## cubic SrTiO3 (Pm-3m)
HSE06 results
calculated smallest valence-to-conduction band gap at the same k-point: 3.686 eV
experiment: smallest direct gap = 3.75 eV (cubic perovskite, Γ-Γ)

## Ti₂CO₂ (I4̄m2, #119), uniaxially strained by +2% along [100]
HSE06 results
calculated smallest valence-to-conduction band gap at the same k-point: 1.834 eV

## akimotoite (MgSiO₃) (R3̄, #148), -1.5% equibiaxial strain in (0001)
PBE results
calculated smallest valence-to-conduction band gap at the same k-point: 6.325 eV
experiment: unstrained MgSiO3 (enstatite, Pbca): band gap = 8.8 eV (300 K, normal-incidence specular reflectance)

## beta-quartz SiO₂, under biaxial strain of +3% in the (101̄0) plane, other dimensions fixed
PW91 results
calculated smallest valence-to-conduction band gap at the same k-point: 5.455 eV
experiment: unstrained SiO2 (P42/mnm): optical gap = 8.75 eV (single crystal, 290 K, optical absorption threshold)

## Mg3Sb2 (P-3m1)
GW (G0W0 from PBE) results
calculated smallest valence-to-conduction band gap at the same k-point: 1.689 eV

## In2PAs (P-4m2), +4.5% shear strain between [001] and [100]
HSE06 results
remark: doubtful: the step to a band edge, which was taken from another method's bands, may not hold here
calculated smallest valence-to-conduction band gap at the same k-point: 0.496 eV

## double perovskite Cs₂AgInF₆ (Fm3̄m, #225)
GLLB-SC results
calculated smallest valence-to-conduction band gap at the same k-point: 4.964 eV

## ScGa2AlO6 (Cm), at 3 GPa
PBE results
calculated smallest valence-to-conduction band gap at the same k-point: 3.418 eV